crystal	symmetry	case	functional	remark	result	experiment
orthorhombic CRuS	Pmn21	-	DFT (PBE)	-	lattice parameter a 2.855 angstrom; b-axis lattice constant 5.440 angstrom; c-axis lattice parameter 4.592 angstrom; density 6.759 g/cm³; average nearest-neighbor distance 1.865 angstrom; shortest S nearest-neighbour distance 1.774 angstrom	-
trigonal HfSe10Ti4	P-3m1	ε_biax = -3.6% in the (0001) plane	PBE+D3(BJ)	-	lattice parameter a 3.407 angstrom; c-axis lattice parameter 29.98 angstrom; density 6.391 g/cm³; average nearest-neighbor distance 2.545 angstrom; shortest Se nearest-neighbour distance 2.527 angstrom; maximum first-shell Se–neighbour separation r_max 2.617 angstrom	-
V3MoO6	R3	-1.2% uniaxial strain along [0001]	DFT (PBE)	doubtful	lattice parameter a 4.883 angstrom; c-axis lattice parameter 14.67 angstrom; density 5.670 g/cm³; average nearest-neighbor distance 1.972 angstrom; shortest Mo nearest-neighbour distance 2.056 angstrom; maximum first-shell Mo–neighbour separation r_max 2.115 angstrom	-
rhombohedral silver bismuth selenide	-	uniaxial strain ∥ [0001]: -1.5%	DFT (PBE)	-	lattice parameter a 4.219 angstrom; c-axis lattice parameter 19.57 angstrom; density 7.843 g/cm³; average nearest-neighbor distance 2.906 angstrom; shortest Ag nearest-neighbour distance 2.881 angstrom; maximum first-shell Ag–neighbour separation r_max 2.881 angstrom	unstrained AgBiSe2 (R-3m): a = 4.165, c = 19.793 Å (diffraction); unstrained AgBiSe2 (room-temperature phase, hexagonal, P-3m1): density = 7.94 g/cm³ (298 K, X-ray)
CdMn2SiO6	P-3m1	-	DFT (PBEsol)	not the ground state	lattice parameter a 3.443 angstrom; c-axis lattice parameter 10.57 angstrom; density 5.297 g/cm³; average nearest-neighbor distance 1.884 angstrom	-
Pd3Ir	Pm-3m	-	DFT (PBE)	-	lattice parameter a 3.915 angstrom; density 14.16 g/cm³; average nearest-neighbor distance 2.768 angstrom	-
monoclinic InN8Sc3Y4	P2/m	uniaxial strain ∥ [001]: +1%	DFT (PBEsol)	-	lattice parameter a 5.718 angstrom; b-axis lattice constant 3.319 angstrom; c-axis lattice parameter 11.10 angstrom; density 5.732 g/cm³; average nearest-neighbor distance 2.314 angstrom; shortest N nearest-neighbour distance 2.268 angstrom	-
monoclinic Co3GeMo3Si2Sn	Pm	-	DFT (PBEsol)	-	lattice parameter a 5.892 angstrom; b-axis lattice constant 3.514 angstrom; c-axis lattice parameter 6.935 angstrom; density 8.239 g/cm³; average nearest-neighbor distance 2.334 angstrom; cell angle beta (conventional cell) 91.37 °	-
HoOs2Sn2	I4/mmm	at 1 GPa	DFT (PBEsol)	-	lattice parameter a 4.384 angstrom; c-axis lattice parameter 10.88 angstrom; density 12.43 g/cm³; average nearest-neighbor distance 2.740 angstrom; shortest Sn nearest-neighbour distance 2.578 angstrom; maximum first-shell Sn–neighbour separation r_max 2.728 angstrom	-
WO3	P4/nmm	-3% biaxial strain in the (110) plane	DFT (PBE)	-	lattice parameter a 5.274 angstrom; c-axis lattice parameter 3.878 angstrom; density 7.143 g/cm³; average nearest-neighbor distance 1.818 angstrom; maximum first-shell W–neighbour separation r_max 1.915 angstrom	unstrained WO3 (α (tetragonal), P4/nmm): a = 5.25, c = 3.915 Å (phase stable 720 to 900 C); unstrained WO3 (α): density = 7.29 g/cm³ (theoretical (fully dense) density)
hexagonal FeMo4Tb9	P63/mmc	-	DFT (PBE)	-	lattice parameter a 9.382 angstrom; c-axis lattice parameter 8.859 angstrom	-
wurtzite mercury telluride	-	-	DFT-LDA	-	lattice parameter a 4.557 angstrom; c-axis lattice parameter 7.481 angstrom; density 8.101 g/cm³; average nearest-neighbor distance 2.794 angstrom; shortest Hg nearest-neighbour distance 2.794 angstrom; maximum first-shell Hg–neighbour separation r_max 2.800 angstrom	HgTe (F-43m): density = 8.17 g/cm³